DFT results

Ge3Si2C3 (space group Amm2)
functional: GGA-PBE
density of states within about 0.2 eV of the Fermi energy: 0.273 states/eV per atom

Ga2CoLi (space group Fm-3m)
functional: r²SCAN
B_0: 122 GPa

galena (lead sulphide), +3% [110] uniaxial strain
functional: PET-OMAD-S (machine-learned potential)
V/N: 25.9 Å3/atom
measured: unstrained PbS (Fm-3m): volume = 25.98 Å³/atom (200 K, diffraction)

Al2Ga3P2As3 (space group R3m)
functional: GGA-PBE
hole eff. mass (directional harmonic avg.): 0.156 m0

Lu2TaNbO8 (space group P2)
functional: GGA-PBEsol
avg. NN distance at the Lu site (6 neighbors): 2.277 Å

Sn4PbS5 (space group I4/mmm), -1% [110] uniaxial strain
functional: GGA-PBEsol
V/N: 23.8 Å3/atom

MoTa5N6 (space group P-31m)
functional: GGA-PBE
computed E_g: 0.00 eV

Cu3S2Se (space group P3m1), pressure: 3 GPa
functional: PET-OMat-S (machine-learned potential)
B_0: 93 GPa

gamma-trisilicon tetranitride
functional: GGA-PBE
lattice parameter a: 7.790 Å
theoretical density: 3.942 g cm⁻³
mean distance to the closest neighbouring atom: 1.817 Å
measured: a = 7.738 Å (cubic spinel (gamma), powder, quoted from earlier experiment), density = 4 g/cm³ (cubic spinel, X-ray density, X-ray diffraction)

TaSiC2 (space group P3m1), P3m1 ordering, 38% unlike pairs
functional: TPSS
remark: doubtful: it includes the strain energy of another functional's geometry
ΔE relative to the P63mc configuration: -44.67 meV atom⁻¹

VCsBr3 (space group P6_3/mmc), (0001) in-plane biaxial strain of +1.5%
functional: GGA-PBEsol
lattice parameter a: 7.572 Å
c lattice constant: 6.369 Å
theoretical density: 4.448 g cm⁻³
mean distance to the closest neighbouring atom: 2.844 Å
d_min(V–first shell): 2.608 Å
longest V bond length in the first coordination shell: 2.608 Å
measured: unstrained VCsBr3 (CsNiCl3 type, P63/mmc): a = 7.56, c = 6.32 Å

SnInCo3S2 (space group R-3m)
functional: PET-OMat-S (machine-learned potential)
V/N: 15.7 Å3/atom

TaVC2 (space group P4/mmm)
functional: GGA-PBEsol
C13: 115.4 GPa
C33: 751.4 GPa
C44: 182.7 GPa

zirconium(IV) selenide (space group Fm-3m)
functional: GGA-PBE
remark: doubtful
density of states within about 0.2 eV of the Fermi energy: 0.460 states/eV per atom

ordered Ga0.5Al0.5P (space group R3m)
functional: GFN1-xTB (tight binding)
remark: without LO-TO splitting
maximum zone-center phonon frequency (no LO-TO splitting): 370 1/cm

Zr3S5Se (space group P3m1)
functional: HSE06@PBE
computed E_g: 1.25 eV